First-principles data

Within SevenNet-l3i5 (machine-learned potential), BN [P-6m2, No. 187] (remark: doubtful: it includes the strain energy of another functional's geometry) is found to have a ΔH$_f$ of -1.30 eV per atom. As measured, BN (hexagonal, P63/mmc) has a formation enthalpy of -254.4 kJ/mol (298 K).

K$_2$CuFeBr$_6$ [P4/mmm, No. 123] was studied in PBEsol, where its total magnetic moment per atom equals 0.43 Bohr magnetons per atom.

nitratine (NaNO$_3$) [R-3c, No. 167] was studied in PBE, where its volume per atom equals 13.1 Å³/atom. Measurements on NaNO3 (R-3c) find a volume of 12.50 Å³/atom (diffraction).

InAl$_2$Sb$_3$ [P3m1, No. 156] was studied in r²SCAN, where its volume per atom equals 31.3 Å³/atom.

Within PBE+D3, an isolated sheet of Bi$_4$Sb$_2$Te$_9$ (under an in-plane biaxial strain of -0.5%) (remark: doubtful) is found to have an E$_{vac}$ − E$_{VBM}$ of 5.11 eV.

Within r²SCAN, MnAs [P6$_3$/mmc, No. 194] is found to have a total magnetic moment per atom of 1.85 Bohr magnetons per atom. In the lab, it shows a saturation moment per atom of 1.7 μB (hexagonal NiAs-type, single crystal, 0 K, magnetization).

Within r²SCAN, IrCo$_2$Ni [Pmm2, No. 25] is found to have a total magnetic moment per atom of 1.27 Bohr magnetons per atom.

TaNbC [P3m1, No. 156] (uniaxial strain ∥ [1-100]: +1%) was studied in PBEsol, where its lattice parameter a equals 3.122 Å, its c equals 4.924 Å, its density ρ equals 11.49 g/cm3, its mean NN distance equals 2.178 Å, its minimum first-shell distance around C equals 2.176 Å and its longest C–X distance (X = first-shell neighbor) equals 2.192 Å.

Nb$_4$Al$_3$C$_6$ [P6$_3$/mmc, No. 194] was studied in MACE-MPA-0 (machine-learned potential), where its modulus of rigidity (Hill average) equals 128.2 GPa, its E$_{Hill}$ equals 329.9 GPa, its elastic tensor component C$_{11}$ equals 454.7 GPa, its elastic tensor component C$_{12}$ equals 203.0 GPa, its elastic tensor component C$_{13}$ equals 173.1 GPa and its elastic tensor component C$_{33}$ equals 340.2 GPa.

Within PBE, Zr$_3$Ta$_2$Nb$_2$N$_7$ [R3m, No. 160] (constrained to the Ti$_3$Ta$_2$Nb$_2$N$_7$ lattice) is found to have a mean NN distance of 2.161 Å and an average of the 6 shortest interatomic distances from the Zr site of 2.204 Å.

Within LDA, tetragonal FeTe (remark: doubtful) is found to have a volume per atom of 20.0 Å³/atom. When FeTe (P63/mmc) is measured, the volume is 17.67 Å³/atom (diffraction).

La3HgN [Pm-3m] (at 1 GPa) was studied in r²SCAN, where its N(E) within ~0.2 eV of E$_F$ equals 0.774 states/eV per atom.